Simulation summary

Q: What does DFT (PBEsol) give for the LaLuO3 (11-20) surface in P3m1 (slab thickness = 3.7 Å)?
A: The mean nearest-neighbour distance is 2.138 Å, the film thickness (nucleus to nucleus) is 2.558 Å and the minimum interatomic distance is 2.094 Å.

Q: What does PW91 give for In2NP in P3m1?
A: The volume per atom is 21.4 A^3/atom.

Task: estimate the DFT (PBE) result for B2 ZrRu.
Answer: cell parameter a 3.270 Å, crystallographic density D_x 9.132 g/cc, mean nearest-neighbour distance 2.832 Å and average distance between Zr and its 8 nearest neighbours 2.832 Å
When it is measured, a = 3.253 Å (diffraction).

Q: What does DFT (PBEsol) give for a (110)-oriented slab of LiI (film thickness ~10 Å)?
A: The calculated energy gap is 3.58 eV.

Task: estimate the DFT (PBEsol) result for TaWN2 in Cm.
Answer: cell parameter a 13.32 Å, b-axis length 3.025 Å, unit-cell parameter c 5.247 Å, crystallographic density D_x 13.36 g/cc, mean nearest-neighbour distance 1.965 Å and lattice parameter β (conventional cell) 112.6 deg

Q: What does MACE-MPA-0 (machine-learned potential) give for CoPt in Pmma (remark: without LO-TO splitting)?
A: The ω_max(Γ) is 211 cm-1.

Q: What does DFT (PBE) give for the PtNiGe2 (010) surface in Pmc21 (slab thickness = 12.1 Å)?
A: The mean nearest-neighbour distance is 2.420 Å, the film thickness (nucleus to nucleus) is 10.67 Å and the minimum interatomic distance is 2.395 Å.

Task: estimate the WC result for Li4Mg2AuGa in R3m.
Answer: density of electronic states g(E) within roughly 0.2 eV on either side of the Fermi level 0.315 states/eV per atom

Task: estimate the DFT (PBEsol) result for the PtIrGeSi (100) surface in Pmn21 (slab thickness = 3.6 Å).
Answer: mean nearest-neighbour distance 2.377 Å, film thickness (nucleus to nucleus) 2.970 Å and minimum interatomic distance 2.329 Å

Task: estimate the r²SCAN+D3(BJ) result for trigonal K2GeF6 (remark: doubtful: it includes the strain energy of another functional's geometry).
Answer: formation energy per atom -3.03 eV per atom
Experimentally, it has a formation enthalpy of -2.998 eV per atom (at 298 K, by solution calorimetry).

Q: What does PBE+D2 give for a F substitutional on O in cuprite-structure Ag2O (site fraction 1/8)?
A: The calculated highest occupied to lowest unoccupied eigenvalue gap is 0.000 eV.

Task: estimate the HSE06 hybrid DFT result for Sn2GeSi5 in Pm.
Answer: calculated energy gap 0.84 eV

Task: estimate the LDA (VWN) result for a neutral vacancy on the La sublattice in LaCu2Ge2 in I4/mmm (25-atom host supercell).
Answer: density of electronic states g(E) within roughly 0.4 eV on either side of the Fermi level 0.351 states/eV per atom

Task: estimate the r2SCAN meta-GGA result for PbGeSi in Cm.
Answer: density of electronic states g(E) within roughly 0.4 eV on either side of the Fermi level 0.092 states/eV per atom

Task: estimate the PBE+D3(BJ) result for a free-standing 2D crystal of YBr3 in C2/m (1 layer thick).
Answer: electron effective mass m* 1.20 m0

Q: What does HSE06@PBE give for the InGaAlP3 (11-20) surface in P3m1 (slab thickness = 5.9 Å)?
A: The calculated smallest valence-to-conduction band gap at the same k-point is 1.389 eV.